Calculated properties

Task: estimate the PBEsol result for monoclinic Lu2C3N6 (C2/m) (remark: without LO-TO splitting).
Answer: highest zone-center phonon frequency 2114 cm⁻¹
In experiments on Lu2C3N6 (R-3c), the highest zone-centre phonon is 2080 cm⁻¹ (infrared).

Q: What does PBEsol give for cubic Fe3Se4 (Fd-3m) (at 5 GPa) (remark: doubtful)?
A: The density of states within about 0.4 eV of the Fermi level is 1.017 states/eV per atom, the spin polarisation near the Fermi level is -31.25 % and the largest spin moment on one atom is 1.526 μB.
When Fe3Se4 (monoclinic Cr3S4 type, C2/m) at ambient pressure is measured, the ordered moment is 2.27 μB (powder, for Fe, 4.2 K, neutron diffraction).

Q: What does HSE06 give for trigonal RbPbSbCl6 (P312) (at 1.5 GPa)?
A: The computed smallest direct gap is 3.761 eV.

Task: estimate the PBEsol result for cubic ScHfAl4 (F-43m).
Answer: Poisson's ratio (Hill average) 0.174, longitudinal speed of sound in a polycrystal 6.574 km/s, transverse speed of sound in a polycrystal 4.131 km/s and elastic Debye temperature 523.8 K

Q: What does r²SCAN give for Sr2CoO3 (Immm)?
A: The lowest optical phonon at the zone centre (negative if imaginary) is 125.1 cm⁻¹.

Task: estimate the PBEsol result for ilmenite-type ZnGeO3 (R-3) (+1.2% biaxial strain in the (0001) plane).
Answer: volume 10.1 Å³ per atom

Task: estimate the HSE06 result for WC-type MoP.
Answer: volume 14.1 Å³ per atom
Experiment gives it a volume of 14.35 Å³/atom (diffraction).

Q: What does r2SCAN+D4 give for rhombohedral AgNO3 (R-3c) (+1.5% shear strain between [0001] and [11-20])?
A: The mean electronic relative permittivity is 3.477 and the long-wavelength refractive index (mean over directions) is 1.865.
Experimentally, unstrained AgNO3 (Pbca) has a refractive index of 1.729 (at 589 nm).

Task: estimate the HSE06 result for LaRhAs (I41md).
Answer: volume 21.8 Å³ per atom
In the lab, it shows a volume of 21.84 Å³/atom (diffraction).

Q: What does optB88-vdW give for trigonal Ga3AlP2As2 (P3m1) (+2.4% uniaxial strain along [1-100])?
A: The volume is 22.4 Å³ per atom.

Task: estimate the PBEsol result for CrB-type YSi (Cmcm) (remark: without LO-TO splitting).
Answer: highest zone-center phonon frequency 348 cm⁻¹

Task: estimate the vdW-DF-cx result for A15 Mo3Sn (Pm-3n).
Answer: volume 16.3 Å³ per atom